First-principles data

With r2SCAN meta-GGA, we obtain for Na₂ScBiSb (P4/nmm) (remark: doubtful: it includes the strain energy of another functional's geometry) a formation energy of -0.23 eV/atom.

Calculations on KO₃Br (R3m) ((0001) biaxial strain, ε = -3%) with DFT (PBE) yield a volume of 18.1 Å³/atom. Experiment gives unstrained KO3Br (R3m) a volume of 16.95 Å³/atom (diffraction).

With PBE+D3(BJ), we obtain for chloromagnesite (MgCl₂) an elastic constant C33 of 23.79 GPa, an elastic constant C44 of 5.19 GPa and a Poisson's ratio (Hill average) of 0.261.

With DFT (PBE), we obtain for SrYGaO₄ (I4mm) (at 4 gigapascals) a volume of 12.6 Å³/atom.

With r2SCAN meta-GGA, we obtain for α-cristobalite SiO₂ (P4₁2₁2) a volume of 14.3 Å³/atom. Experimentally, it has a volume of 14.35 Å³/atom (diffraction).

Calculations on W₂S₃Se (Cm) ((100) biaxial strain, ε = -1%) with PBE+D3(BJ) yield a computed smallest direct gap of 1.434 eV.

With r2SCAN meta-GGA, we obtain for orthorhombic-I HfO2 (Pbca) (remark: doubtful: it includes the strain energy of another functional's geometry) a formation energy of -3.92 eV/atom. Experiment gives HfO2 (phase not stated) a formation enthalpy of -1140 kJ/mol (298 K).

With PET-OMat-S (machine-learned potential), we obtain for KTi₂TaO₆ (P4mm) (remark: not the ground state) a volume of 14.3 Å³/atom.

Calculations on V₂NbMo₂C₅ (I4/mmm) with DFT (PBE) yield a computed band gap of 0.00 eV.

With MACE-MPA-0 (machine-learned potential), we obtain for Ti2IrPdSi4 (Pm) (-1.5% biaxial strain in the (001) plane) a volume of 14.1 Å³/atom.

Calculations on B2 CoAl (Pm3̄m) with optB86b-vdW yield a volume of 11.4 Å³/atom.

Calculations on Hf₃Ti₂CrN₆ (Pm) with DFT (PBEsol) yield a formation energy of -1.70 eV/atom.

With PBE+U, we obtain for Mn₂PtO₆ (P4₂/mnm) a volume of 10.4 Å³/atom.

Calculations on In₃GaAl₂P₆ (P3m1) with SCAN yield a computed smallest direct gap of 1.141 eV.

With DFT (PBE), we obtain for AsTaS₄ (Cmmm) (remark: without LO-TO splitting) a highest zone-center phonon frequency of 384 cm-1.

With r2SCAN meta-GGA, we obtain for NiAs-type NiS (uniaxial strain ∥ [11̄00]: +2%) (remark: without LO-TO splitting) a highest zone-center phonon frequency of 294 cm-1. Experimentally, unstrained NiS (R3m) has a highest zone-centre phonon of 370 cm⁻¹ (Raman).